LAK run on NbZrN2 in P-6m2 finished: density of states N(E) averaged over approximately EF ± 0.2 eV = 0.402 states/eV per atom
r²SCAN run on HfNbN2 in C2/m, on the lattice of HfZrN2 finished: density of states N(E) averaged over approximately EF ± 0.2 eV = 0.204 states/eV per atom
GGA-PBEsol run on Cr3AlN in Pm-3m finished: density of states N(E) averaged over approximately EF ± 0.2 eV = 1.074 states/eV per atom, G_Hill = 117.7 GPa, VRH-averaged elastic modulus E = 306.4 GPa, c11 = 498.2 GPa, c12 = 136.9 GPa, c44 = 87.73 GPa
PW91 run on WTaCSi in R3m, rhombohedral finished: density of states N(E) averaged over approximately EF ± 0.2 eV = 0.729 states/eV per atom, mean magnitude of the group velocity on the Fermi surface = 4.142 10⁵ m/s
r²SCAN run on Pd3In3Sn2 in R3m, rhombohedral finished: density of states N(E) averaged over approximately EF ± 0.2 eV = 0.379 states/eV per atom
RPBE run on InGaPSb in P3m1 finished: density of states N(E) averaged over approximately EF ± 0.2 eV = 0.155 states/eV per atom, mean magnitude of the group velocity on the Fermi surface = 3.369 10⁵ m/s
GGA-PBEsol run on PtPd3Si4 in R3, rhombohedral, at the lattice parameters of PtNi3Si4 finished: density of states N(E) averaged over approximately EF ± 0.2 eV = 0.354 states/eV per atom
r2SCAN+rVV10 run on Rh2CdSn in Fm-3m, cubic, at 7.5 GPa finished: density of states N(E) averaged over approximately EF ± 0.2 eV = 0.547 states/eV per atom, mean magnitude of the group velocity on the Fermi surface = 4.114 10⁵ m/s
r²SCAN run on alpha-zirconium monosilicide in Pnma, orthorhombic finished: density of states N(E) averaged over approximately EF ± 0.2 eV = 0.218 states/eV per atom
GGA-PBE run on AgInB2C2 in P-3m1, trigonal, at 3 GPa finished: density of states N(E) averaged over approximately EF ± 0.2 eV = 0.188 states/eV per atom
GGA-PBEsol run on niobium monophosphide in P6_3/mmc, hexagonal, NiAs-type before relaxation finished: density of states N(E) averaged over approximately EF ± 0.2 eV = 0.402 states/eV per atom, G_Hill = 115.7 GPa, VRH-averaged elastic modulus E = 290.8 GPa, relative total energy (I41md phase taken as zero) = 55.02 meV per atom, ν_VRH = 0.257, aggregate compressional wave velocity VP = 7.300 km s⁻¹
WC run on SrFeCO2 in P4/mmm, -4.5% uniaxial strain along [001] finished: density of states N(E) averaged over approximately EF ± 0.2 eV = 0.347 states/eV per atom, degree of spin polarisation around EF = -8.90 %, maximum site-projected spin moment = 1.654 Bohr magnetons
GGA-PBEsol run on rock-salt vanadium mononitride finished: density of states N(E) averaged over approximately EF ± 0.2 eV = 0.810 states/eV per atom, mean magnitude of the group velocity on the Fermi surface = 4.624 10⁵ m/s
DFT-LDA run on YGa3 in Pm-3m, cubic, at the lattice parameters of YAl3 finished: density of states N(E) averaged over approximately EF ± 0.2 eV = 0.428 states/eV per atom, G_Hill = 44.40 GPa, VRH-averaged elastic modulus E = 112.1 GPa, c11 = 138.7 GPa, c12 = 48.63 GPa, c44 = 44.00 GPa
PBE+D3(BJ) run on SnBi2P2I2 in R3m, rhombohedral finished: density of states N(E) averaged over approximately EF ± 0.2 eV = 0.581 states/eV per atom
GGA-PBEsol run on ThAu in Cmcm, +0.5% biaxial strain in the (001) plane finished: density of states N(E) averaged over approximately EF ± 0.2 eV = 1.063 states/eV per atom, mean magnitude of the group velocity on the Fermi surface = 3.343 10⁵ m/s, strain energy = 0.407 meV per atom, average in-plane stress (tensile positive) = 0.564 GPa
optB88-vdW run on rock-salt vanadium monocarbide in Fm-3m, cubic finished: density of states N(E) averaged over approximately EF ± 0.2 eV = 0.587 states/eV per atom, mean magnitude of the group velocity on the Fermi surface = 4.497 10⁵ m/s
r²SCAN run on Ti5Al2C3 in R-3m, rhombohedral, +1% biaxial strain parallel to (0001) finished: density of states N(E) averaged over approximately EF ± 0.2 eV = 0.276 states/eV per atom
GGA-PBE run on FeNiGe in P6_3/mmc, hexagonal (remark: not the ground state) finished: density of states N(E) averaged over approximately EF ± 0.2 eV = 1.030 states/eV per atom, degree of spin polarisation around EF = -52.95 %, maximum site-projected spin moment = 2.074 Bohr magnetons
GGA-PBEsol run on nickeline (nickel monoarsenide) in P6_3/mmc, hexagonal, at the lattice parameters of MnAs finished: density of states N(E) averaged over approximately EF ± 0.2 eV = 0.563 states/eV per atom, mean magnitude of the group velocity on the Fermi surface = 5.698 10⁵ m/s, maximum site-projected spin moment = 0.000 Bohr magnetons
r²SCAN run on La2TiRuO6 in P4/mmm, at 6 GPa finished: density of states N(E) averaged over approximately EF ± 0.2 eV = 0.254 states/eV per atom
DFT-LDA run on Bi2Te in P4/nmm, at 1.5 GPa finished: density of states N(E) averaged over approximately EF ± 0.2 eV = 0.578 states/eV per atom
GGA-PBE run on molybdenum monoarsenide in P6_3/mmc, hexagonal, at the lattice parameters of MoP finished: density of states N(E) averaged over approximately EF ± 0.2 eV = 0.406 states/eV per atom
GGA-PBEsol run on fluorite-type PtSn2 in Fm-3m, cubic finished: density of states N(E) averaged over approximately EF ± 0.2 eV = 0.347 states/eV per atom
WC run on Ni3Pd in Cmmm (remark: doubtful: the average over energy may be far from the value at the Fermi level itself, and can even change the other way) finished: density of states N(E) averaged over approximately EF ± 0.2 eV = 1.478 states/eV per atom
GGA-PBE run on Tl in Im-3m finished: density of states N(E) averaged over approximately EF ± 0.2 eV = 0.509 states/eV per atom, G_Hill = 6.23 GPa, VRH-averaged elastic modulus E = 17.34 GPa, c11 = 30.69 GPa, c12 = 24.51 GPa, c44 = 9.93 GPa; vs expt.: C11 = 43 GPa (at 523 K, by inelastic neutron scattering), C12 = 39 GPa (at 523 K, by inelastic neutron scattering), C44 = 12 GPa (at 523 K, by inelastic neutron scattering); Tl (P63/mmc): shear modulus = 2.67 GPa; Tl (hcp, P63/mmc): Young's modulus = 7.94 GPa
GGA-PBE run on Sr2TiNbO6 in P4/mmm, tetragonal finished: density of states N(E) averaged over approximately EF ± 0.2 eV = 0.190 states/eV per atom
r²SCAN run on Hg4SnSeTe4 in R3m, rhombohedral, at the lattice parameters of Pb4SnSeTe4 (remark: doubtful) finished: density of states N(E) averaged over approximately EF ± 0.2 eV = 0.350 states/eV per atom
PW91 run on Ta2TiVC4 in C2/m finished: density of states N(E) averaged over approximately EF ± 0.2 eV = 0.416 states/eV per atom
DFT-LDA run on VTiSi2 in P2_1/m, monoclinic finished: density of states N(E) averaged over approximately EF ± 0.2 eV = 0.698 states/eV per atom
GGA-PBEsol run on NiCu in P-6m2, hexagonal (remark: doubtful) finished: density of states N(E) averaged over approximately EF ± 0.2 eV = 0.833 states/eV per atom
rev-vdW-DF2 run on NbW2 in Fmmm, orthorhombic finished: density of states N(E) averaged over approximately EF ± 0.2 eV = 0.456 states/eV per atom, mean magnitude of the group velocity on the Fermi surface = 7.942 10⁵ m/s